Calculated properties

Calculations on barium zinc niobate (space group #164) with r²SCAN yield a pressure coefficient dν/dP of the highest optical mode at Γ of 6.32 cm⁻¹ per GPa, a Grüneisen constant of the highest-wavenumber vibration at the Brillouin zone centre of 1.19, a pressure coefficient of the highest-frequency Raman mode of 5.61 cm⁻¹ per GPa, a min. mode Gruneisen parameter at Γ (wavenumbers over 50 cm⁻¹) of 0.42, a bulk modulus from hydrostatic compression of 148 GPa and a highest Γ-point phonon frequency without LO–TO splitting of 785 cm⁻¹. Measurements on it find a highest zone-centre phonon of 783.7 cm⁻¹ (powder, 295 K, Raman).
Calculations on InGeTe (space group R-3m) with GGA-PBEsol yield a pressure coefficient dν/dP of the highest optical mode at Γ of 3.78 cm⁻¹ per GPa, a Grüneisen constant of the highest-wavenumber vibration at the Brillouin zone centre of 0.35, a pressure coefficient of the highest-frequency Raman mode of 3.78 cm⁻¹ per GPa, a min. mode Gruneisen parameter at Γ (wavenumbers over 50 cm⁻¹) of 0.29, a bulk modulus from hydrostatic compression of 23 GPa and a highest Γ-point phonon frequency without LO–TO splitting of 249 cm⁻¹.
With r²SCAN, we obtain for Hf₅B₆ (space group #65) a pressure coefficient dν/dP of the highest optical mode at Γ of 4.68 cm⁻¹ per GPa, a Grüneisen constant of the highest-wavenumber vibration at the Brillouin zone centre of 1.35, a pressure coefficient of the highest-frequency Raman mode of 4.68 cm⁻¹ per GPa, a min. mode Gruneisen parameter at Γ (wavenumbers over 50 cm⁻¹) of 0.97, a bulk modulus from hydrostatic compression of 213 GPa and a highest Γ-point phonon frequency without LO–TO splitting of 736 cm⁻¹.
With r²SCAN+rVV10, we obtain for InGeTe₃ (space group #148) a pressure coefficient dν/dP of the highest optical mode at Γ of 3.26 cm⁻¹ per GPa, a Grüneisen constant of the highest-wavenumber vibration at the Brillouin zone centre of 0.26, a pressure coefficient of the highest-frequency Raman mode of 3.26 cm⁻¹ per GPa, a min. mode Gruneisen parameter at Γ (wavenumbers over 50 cm⁻¹) of 0.06, a bulk modulus from hydrostatic compression of 23 GPa and a highest Γ-point phonon frequency without LO–TO splitting of 283 cm⁻¹.
Calculations on AlGeTe (space group #166) with r²SCAN+rVV10 yield a pressure coefficient dν/dP of the highest optical mode at Γ of 7.05 cm⁻¹ per GPa, a Grüneisen constant of the highest-wavenumber vibration at the Brillouin zone centre of 0.50, a pressure coefficient of the highest-frequency Raman mode of 7.05 cm⁻¹ per GPa, a min. mode Gruneisen parameter at Γ (wavenumbers over 50 cm⁻¹) of -0.41, a bulk modulus from hydrostatic compression of 29 GPa and a highest Γ-point phonon frequency without LO–TO splitting of 405 cm⁻¹.
With r²SCAN, we obtain for Ag₂SiS₃ (space group #36) a pressure coefficient dν/dP of the highest optical mode at Γ of 7.93 cm⁻¹ per GPa, a Grüneisen constant of the highest-wavenumber vibration at the Brillouin zone centre of 0.76, a pressure coefficient of the highest-frequency Raman mode of 7.93 cm⁻¹ per GPa, a min. mode Gruneisen parameter at Γ (wavenumbers over 50 cm⁻¹) of 0.38, a bulk modulus from hydrostatic compression of 54 GPa and a highest Γ-point phonon frequency without LO–TO splitting of 569 cm⁻¹.
With r²SCAN, we obtain for MoNi₃ (space group #59) a pressure coefficient dν/dP of the highest optical mode at Γ of 2.52 cm⁻¹ per GPa, a Grüneisen constant of the highest-wavenumber vibration at the Brillouin zone centre of 2.33, a pressure coefficient of the highest-frequency Raman mode of 2.52 cm⁻¹ per GPa, a min. mode Gruneisen parameter at Γ (wavenumbers over 50 cm⁻¹) of 1.42, a bulk modulus from hydrostatic compression of 255 GPa and a highest Γ-point phonon frequency without LO–TO splitting of 276 cm⁻¹.
With r²SCAN+U, we obtain for gillespite-type CaCrSi₄O₁₀ a pressure coefficient dν/dP of the highest optical mode at Γ of 7.57 cm⁻¹ per GPa, a Grüneisen constant of the highest-wavenumber vibration at the Brillouin zone centre of 0.60, a pressure coefficient of the highest-frequency Raman mode of 7.36 cm⁻¹ per GPa, a min. mode Gruneisen parameter at Γ (wavenumbers over 50 cm⁻¹) of -12.66, a bulk modulus from hydrostatic compression of 102 GPa and a highest Γ-point phonon frequency without LO–TO splitting of 1285 cm⁻¹.
With r²SCAN, we obtain for NbCuSi₂ (space group #129) a pressure coefficient dν/dP of the highest optical mode at Γ of 3.38 cm⁻¹ per GPa, a Grüneisen constant of the highest-wavenumber vibration at the Brillouin zone centre of 1.52, a pressure coefficient of the highest-frequency Raman mode of 3.70 cm⁻¹ per GPa, a min. mode Gruneisen parameter at Γ (wavenumbers over 50 cm⁻¹) of 1.10, a bulk modulus from hydrostatic compression of 172 GPa and a highest Γ-point phonon frequency without LO–TO splitting of 382 cm⁻¹.
Calculations on Cu2ZnSiTe4 (space group I-4) with r²SCAN+rVV10 yield a pressure coefficient dν/dP of the highest optical mode at Γ of 6.44 cm⁻¹ per GPa, a Grüneisen constant of the highest-wavenumber vibration at the Brillouin zone centre of 1.14, a pressure coefficient of the highest-frequency Raman mode of 6.44 cm⁻¹ per GPa, a min. mode Gruneisen parameter at Γ (wavenumbers over 50 cm⁻¹) of -1.28, a bulk modulus from hydrostatic compression of 60 GPa and a highest Γ-point phonon frequency without LO–TO splitting of 338 cm⁻¹.
Calculations on SbSiTe3 (space group R-3) with GGA-PBEsol yield a pressure coefficient dν/dP of the highest optical mode at Γ of 1.89 cm⁻¹ per GPa, a Grüneisen constant of the highest-wavenumber vibration at the Brillouin zone centre of 0.08, a pressure coefficient of the highest-frequency Raman mode of 1.89 cm⁻¹ per GPa, a min. mode Gruneisen parameter at Γ (wavenumbers over 50 cm⁻¹) of 0.03, a bulk modulus from hydrostatic compression of 20 GPa and a highest Γ-point phonon frequency without LO–TO splitting of 489 cm⁻¹.
Calculations on Y₂Ni₄AlSi₃ (space group #115) with GGA-PBEsol yield a pressure coefficient dν/dP of the highest optical mode at Γ of 5.05 cm⁻¹ per GPa, a Grüneisen constant of the highest-wavenumber vibration at the Brillouin zone centre of 1.97, a pressure coefficient of the highest-frequency Raman mode of 5.05 cm⁻¹ per GPa, a min. mode Gruneisen parameter at Γ (wavenumbers over 50 cm⁻¹) of 1.43, a bulk modulus from hydrostatic compression of 145 GPa and a highest Γ-point phonon frequency without LO–TO splitting of 371 cm⁻¹.